Compound; Space group; Case; experimental value; Functional; Remark; Result
Sn4Si3C; P3m1, no. 156; -; -; hybrid DFT (HSE06); -; lowest zone-center optical phonon frequency (negative if imaginary) 48.08 1/cm
In2Al3P4As; R3m; -; -; r2SCAN+rVV10; -; average volume per atom 22.8 Å³ per atom
Nb3AsP2; P-6m2, no. 187; -; -; DFT (r2SCAN); doubtful; "basal-plane ρ_e-ph at 300 K 35.54 μΩ·cm; ρ_ph(300 K) along c 16.24 μΩ·cm; EPC constant λ 0.094; electronic mean free path at T = 300 K 18.88 nm"
monoclinic hafnium dioxide; P21/c, no. 14; biaxially strained by -2% in the (010) plane; unstrained HfO2 (P21/c): highest zone-centre phonon = 773 cm⁻¹ (Raman scattering); DFT (r2SCAN); without LO-TO splitting; top zone-centre optical mode 779 1/cm
Cd6ZnTe7; R3m, no. 160; -; -; DFT (PBEsol); -; "lowest zone-center optical phonon frequency (negative if imaginary) 16.78 1/cm; mean κ_lat (T = 300 K) 4.071 W/mK; lattice thermal conductivity perpendicular to the c axis at 300 K 4.050 W/mK; c-axis component of the lattice thermal conductivity tensor at 300 K 4.112 W/mK; isotopically pure lattice thermal conductivity κ_pure at 300 K, averaged over x, y and z 4.137 W/mK"
ScRuGa; Cmcm, no. 63; -; -; DFT (PBEsol); -; lowest zone-center optical phonon frequency (negative if imaginary) 116.0 1/cm
strontium stannate; Cmcm, no. 63; -0.8% uniaxial strain parallel to [100]; unstrained SrSnO3 (Pnma): band gap = 4.0 eV (approximate value); DFT (PBEsol); -; calculated energy gap 2.47 eV
Cd5Se3Te2; R3m; -; -; bond-order (force field); without LO-TO splitting; top zone-centre optical mode 217 1/cm
SbAsN6; R3, no. 146; -; -; DFT (r2SCAN); -; lowest zone-center optical phonon frequency (negative if imaginary) 131.3 1/cm
ordered Mg0.4Hg0.4Zn0.2S; R3m, no. 160; (11-20)-plane biaxial strain: -2.25%, cell clamped out of plane; -; DFT (r2SCAN); -; "E_strained − E_unstrained 10.80 meV/atom; half-trace of the in-plane stress tensor (compression negative) -3.442 GPa"
AgLaCu; P4/nmm; on the lattice of MgLaCu; -; DFT (PBEsol); -; out-of-plane (c-axis) ρλ product 21.73 10⁻¹⁶ Ω m²
monoclinic yttrium(III) oxide; -; +0.75% uniaxial strain parallel to [100]; unstrained Y2O3 (Ia-3): band gap = 5.6 eV (approximate value); revTPSS; -; calculated smallest valence-to-conduction band gap at the same k-point 4.305 eV